compound, symmetry, case, functional, remark, result, experiment
triclinic Ge₂Sb₄SeTe₇, "P1, No. 1", -, PBE0, -, theoretical largest eigenvalue gap in the neighborhood of the Fermi level 1.091 eV; theoretical occupied-unoccupied gap 1.091 eV, -
rhombohedral MgSiO₃ (magnesium metasilicate), "R32, No. 155", "neutral oxygen vacancy (V(O)) (next to 2 Mg and 2 Si), periodic cell with 40 atoms", HSE06@PBE, -, theoretical largest eigenvalue gap in the neighborhood of the Fermi level 3.853 eV; theoretical occupied-unoccupied gap 3.853 eV, "undoped MgSiO3 (enstatite, Pbca): band gap = 8.8 eV (300 K, normal-incidence specular reflectance)"
monoclinic Sb₂O₅ (antimony(V) oxide), "C2/c, No. 15", "arsenic-for-antimony substitution (As(Sb)), 1 of 8 replaced", mBJ, -, theoretical largest eigenvalue gap in the neighborhood of the Fermi level 2.030 eV; theoretical occupied-unoccupied gap 2.030 eV, Sb2O5 (phase not stated): band gap = 3.0 eV (anodic passive film on the metal)
In6P3As2Sb, P1, -, PBE0, doubtful, theoretical largest eigenvalue gap in the neighborhood of the Fermi level 0.952 eV; theoretical occupied-unoccupied gap 0.952 eV, -
BaHfS3, Pm-3m, -, MS2, -, theoretical largest eigenvalue gap in the neighborhood of the Fermi level 0.912 eV; theoretical occupied-unoccupied gap 0.912 eV, -
rhombohedral K₄CdAs₂, "R3̄m, No. 166", "strontium-for-potassium substitution (Sr(K)) (10-fold site), 1 of 16 replaced", PBEsol, -, theoretical largest eigenvalue gap in the neighborhood of the Fermi level 0.563 eV; theoretical occupied-unoccupied gap 0.000 eV, -
tetragonal HfZrO₄ (HZO), "P4̄m2, No. 115", "neutral zirconium vacancy (V(Zr)), periodic cell with 24 atoms", HSE06@PBE, -, theoretical largest eigenvalue gap in the neighborhood of the Fermi level 3.230 eV; theoretical occupied-unoccupied gap 1.588 eV; total magnetic moment per cell 4 μ_B; highest spin moment of any atom 0.408 μ_B, -
orthorhombic ZrO₂ (zirconium dioxide), "Pnma, No. 62", "neutral zirconium vacancy (V(Zr)), periodic cell with 24 atoms", PBEsol, -, theoretical largest eigenvalue gap in the neighborhood of the Fermi level 3.359 eV; theoretical occupied-unoccupied gap 0.231 eV, ZrO2 (phase not stated): band gap = 5.8 eV (gate oxide)
ZnSb2O4, P42/mbc, "neutral Li interstitial, 28-atom cell", r²SCAN+D4, -, theoretical largest eigenvalue gap in the neighborhood of the Fermi level 2.133 eV; theoretical occupied-unoccupied gap 0.000 eV, -
alpha-cristobalite silicon dioxide, -, "neutral oxygen vacancy (V(O)), periodic cell with 24 atoms", PBE, -, theoretical largest eigenvalue gap in the neighborhood of the Fermi level 5.536 eV; theoretical occupied-unoccupied gap 5.536 eV, undoped SiO2 (phase not stated): band gap = 9.0 eV (300 K)
tetragonal HfZr₂TiO₈, "I4̄2m, No. 121", -, LDA, -, theoretical largest eigenvalue gap in the neighborhood of the Fermi level 3.376 eV; theoretical occupied-unoccupied gap 3.376 eV, -
rhombohedral Ge₅SiN₈, "R3̄m, No. 166", "neutral oxygen in an interstitial position (Oᵢ), periodic cell with 28 atoms", HSE06@PBE, -, theoretical largest eigenvalue gap in the neighborhood of the Fermi level 2.557 eV; theoretical occupied-unoccupied gap 2.557 eV, -
rhombohedral WSTe, "R3m, No. 160", -, optB88-vdW, -, theoretical largest eigenvalue gap in the neighborhood of the Fermi level 0.506 eV; theoretical occupied-unoccupied gap 0.506 eV, -
hexagonal WMoTe₄, "P6̄m2, No. 187", "neutral tungsten-on-molybdenum antisite (W(Mo)), periodic cell with 24 atoms", HSEsol, -, theoretical largest eigenvalue gap in the neighborhood of the Fermi level 1.186 eV; theoretical occupied-unoccupied gap 1.186 eV, -
trigonal CdZn₃O₄, "P3m1, No. 156", "neutral cadmium-on-zinc antisite (Cd(Zn)) (site 2 of 3), periodic cell with 32 atoms", HSE06@PBE, -, theoretical largest eigenvalue gap in the neighborhood of the Fermi level 1.665 eV; theoretical occupied-unoccupied gap 1.665 eV, "CdZn3O4 (alloy, P63mc): band gap = 2.46 eV (film, near-band-edge luminescence)"
Mg3Zn3S2Se4, P-4m2, -, HSEsol, -, theoretical largest eigenvalue gap in the neighborhood of the Fermi level 2.963 eV; theoretical occupied-unoccupied gap 2.963 eV, -
monoclinic GeC (germanium carbide), "Cm, No. 8", -, HSE06, -, theoretical largest eigenvalue gap in the neighborhood of the Fermi level 2.823 eV; theoretical occupied-unoccupied gap 2.823 eV, -
SnPb3O4, I4mm, "Sb substituting for Sn, 1 in 4", optB88-vdW, -, theoretical largest eigenvalue gap in the neighborhood of the Fermi level 0.905 eV; theoretical occupied-unoccupied gap 0.000 eV, -
trigonal GaAlN₂, "P3m1, No. 156", "neutral aluminum-on-gallium antisite (Al(Ga)) (site 1 of 2), periodic cell with 32 atoms", PBE0@PBE, -, theoretical largest eigenvalue gap in the neighborhood of the Fermi level 4.731 eV; theoretical occupied-unoccupied gap 4.731 eV, -
LiNbO3-type zinc metastannate, "R3c, No. 161", "aluminum-for-tin substitution (Al(Sn)), 1 of 8 replaced", PBEsol+D3, -, theoretical largest eigenvalue gap in the neighborhood of the Fermi level 1.519 eV; theoretical occupied-unoccupied gap 0.000 eV, undoped ZnSnO3 (R3c): band gap = 3.4 eV
WSeTe, -, sheet, HSE06@PBE, -, theoretical largest eigenvalue gap in the neighborhood of the Fermi level 1.846 eV; theoretical occupied-unoccupied gap 1.846 eV, -
monoclinic ZrSi₂N₄, "Pm, No. 6", -, GFN1-xTB (tight binding), -, theoretical largest eigenvalue gap in the neighborhood of the Fermi level 1.329 eV; theoretical occupied-unoccupied gap 1.329 eV, -
rutile SnO2, P42/mnm, "neutral O vacancy, 24-atom cell", PBE+D3, -, theoretical largest eigenvalue gap in the neighborhood of the Fermi level 0.836 eV; theoretical occupied-unoccupied gap 0.836 eV, SnO2 (P42/mnm): band gap = 3.7 eV (n-type)
trigonal InAlN₂, "P3m1, No. 156", -, PW91, -, theoretical largest eigenvalue gap in the neighborhood of the Fermi level 0.547 eV; theoretical occupied-unoccupied gap 0.547 eV, "Al0.5In0.5N (alloy, wurtzite, P63mc): optical gap = 2.56 eV (film, sputtered on sapphire, degenerate n-type 10^20-10^21 cm-3, Burstein-Moss shifted)"
rhombohedral B₂NP, "R3m, No. 160", -, HSE03, -, theoretical largest eigenvalue gap in the neighborhood of the Fermi level 0.900 eV; theoretical occupied-unoccupied gap 0.900 eV, -
Bi2Te2Se, -, "neutral Bi-on-Se antisite in a sheet, 35-atom cell", HSEsol, -, theoretical largest eigenvalue gap in the neighborhood of the Fermi level 0.555 eV; theoretical occupied-unoccupied gap 0.176 eV; total magnetic moment per cell 1 μ_B; highest spin moment of any atom 0.291 μ_B, -
tetragonal InP (indium(III) phosphide), "I4̄m2, No. 119", biaxially strained by -0.5% in the (001) plane, PBE+D3, -, theoretical largest eigenvalue gap in the neighborhood of the Fermi level 0.432 eV; theoretical occupied-unoccupied gap 0.432 eV, "unstrained InP (phase not stated): band gap = 1.35 eV (direct, approximate)"
LiSiNO, Pca21, -, LDA, -, theoretical largest eigenvalue gap in the neighborhood of the Fermi level 5.325 eV; theoretical occupied-unoccupied gap 5.325 eV, -
trigonal In₄Te₂SeS, "P3m1, No. 156", "neutral sulfur vacancy (V(S)), periodic cell with 32 atoms", HSE06@PBE, -, theoretical largest eigenvalue gap in the neighborhood of the Fermi level 0.592 eV; theoretical occupied-unoccupied gap 0.592 eV, -
HfZrSi2O8, I-4m2, -, vdW-DF-cx, -, theoretical largest eigenvalue gap in the neighborhood of the Fermi level 4.662 eV; theoretical occupied-unoccupied gap 4.662 eV, -
GaAlAsSb, P3m1, -, HSE06, -, theoretical largest eigenvalue gap in the neighborhood of the Fermi level 1.096 eV; theoretical occupied-unoccupied gap 1.096 eV, -
monoclinic B₄N₃P, "Cm, No. 8", "silicon-for-boron substitution (Si(B)) (next to 2 N), 1 of 16 replaced", LDA, -, theoretical largest eigenvalue gap in the neighborhood of the Fermi level 0.209 eV; theoretical occupied-unoccupied gap 0.000 eV, -